First-principles data

Within PET-OMAD-S (machine-learned potential), CsCl-type SiRu is found to have a bulk modulus B of 250 GPa.

Within PBEsol, rhombohedral Al4C3 (space group R-3m) (+2.4% uniaxial strain along [0001]) is found to have a bulk modulus B of 154 GPa. Measurements on unstrained Al4C3 (R-3m) find a bulk modulus of 233 GPa.

TaVN2 (space group P-6m2) was studied in PET-OMAD-S (machine-learned potential), where its bulk modulus B equals 311 GPa.

BaAlSiH (space group Cm) was studied in PET-OMAD-S (machine-learned potential), where its bulk modulus B equals 49 GPa.

Within PBEsol, Ga3P2As (space group I-4m2) is found to have a bulk modulus B of 79 GPa.

VNbC2 (space group P-6m2) was studied in PET-OMat-S (machine-learned potential), where its bulk modulus B equals 222 GPa.

Within PET-OMAD-S (machine-learned potential), Sn2Ga3Ca3GeH3 (space group R3) is found to have a bulk modulus B of 48 GPa.

Within PBEsol, ordered In0.5Sc0.5N (space group R3m) is found to have a bulk modulus B of 142 GPa.

Within PBE, zinc-blende ZnO (pressurized to 6 GPa) is found to have a bulk modulus B of 155 GPa. Experimentally, ZnO (zincite, P63mc) at ambient pressure has a bulk modulus of 143.5 GPa (single crystal, 298 K, adiabatic).

Within PBE, α-Mg3Bi2 (space group P-3m1) is found to have a bulk modulus B of 37 GPa. As measured, it has a bulk modulus of 37 GPa (trigonal CaAl2Si2-type, 300 K, equation of state fit to powder XRD).

Within PBE, ordered HgTe0.25S0.75 (space group P-43m) is found to have a bulk modulus B of 46 GPa.

calcite-type cadmium carbonate was studied in PET-OMAD-S (machine-learned potential), where its bulk modulus B equals 100 GPa. Measurements on it find a bulk modulus of 98 GPa (powder, 295 K, X-ray P-V data to 7.3 GPa).

Cs2NiF6 (space group Fm-3m) was studied in PBEsol, where its bulk modulus B equals 18 GPa.

Within PET-OMat-S (machine-learned potential), NiCuAl (space group P3m1) is found to have a bulk modulus B of 134 GPa.

Within PBEsol, YMgGe (space group P63/mmc) is found to have a bulk modulus B of 69 GPa.

Within PET-OMAD-S (machine-learned potential), alpha-potassium bifluoride (space group I4/mcm) (pressurized to 4 GPa) is found to have a bulk modulus B of 49 GPa. When KHF2 (I4/mcm) at ambient pressure is measured, the bulk modulus is 25.1 GPa (powder).

half-Heusler PdLuSb was studied in PBEsol, where its bulk modulus B equals 104 GPa.

Within PBEsol, ordered Ga0.5Al0.5N (space group R-3m) is found to have a bulk modulus B of 248 GPa.

NiMoRu2 (space group P-6m2) was studied in PBEsol, where its bulk modulus B equals 286 GPa.

RuZr2B (space group P63/mmc) was studied in PBEsol, where its bulk modulus B equals 161 GPa.

Zr2TiN (space group P63/mmc) was studied in PET-MAD-S 1.6 (machine-learned potential), where its bulk modulus B equals 120 GPa.

Within PBEsol, Heusler SnNi2Sc (space group Fm-3m) is found to have a bulk modulus B of 144 GPa.

Within r2SCAN, Co6WTa (space group P-6m2) is found to have a bulk modulus B of 293 GPa.

CdMgSSe (space group P3m1) was studied in PET-OMAD-S (machine-learned potential), where its bulk modulus B equals 53 GPa.